Simulation summary

Within PBE+D3(BJ), the (11-20) face of silver bismuth sulphide in R-3m (8.0 Å thick layer) is found to have a computed energy band gap of 0.84 eV. Experimentally, bulk AgBiS2 (phase not stated) has a band gap of 0.9 eV (reflectivity).

HfTi2SnO8 in P3m1 was studied in r²SCAN, where its hole effective mass m_h* harmonically averaged over directions equals 1.624 mₑ.

The (100) surface of Li2Sr2CTe in Pmn21 (8.2 Å film) was studied in PBE+D3(BJ), where its E_vac − E_VBM equals 2.32 eV.

Within PBE0@PBE, the (11-20) surface of GaAl3O6 in R-3 (7.3 Å film) is found to have a computed direct gap E_g,dir of 5.567 eV. In experiments on GaAl3O6 (alloy, R-3c), the band gap is 7.88 eV (film, XPS energy-loss onset).

Within LDA, ordered Ga0.5Al0.5N in P4/mmm (remark: doubtful: it includes the strain energy of another functional's geometry) is found to have an enthalpy of formation of -1.14 eV per atom.

Within PET-OMat-S (machine-learned potential), the (100) face of costibite cobalt sulfoantimonide in Pmn2_1 (7.2 Å thick layer) is found to have a surface energy σ of 0.95 J/m^2.

Within PW91, the (110) surface of RuCuAl in F-43m (7.9 Å film) (remark: doubtful: it includes the strain energy of another functional's geometry) is found to have a surface energy σ of 1.35 J/m^2.

The (11-20) face of ordered Sn0.5Ge0.25Si0.25 in R3m (hydrogen-terminated film, 8.6 Å thick) was studied in PBEsol, where its distance between the slab's top and bottom atomic planes, not counting H equals 6.423 angstrom and its minimum pair distance r_min (H atoms omitted) equals 2.578 angstrom.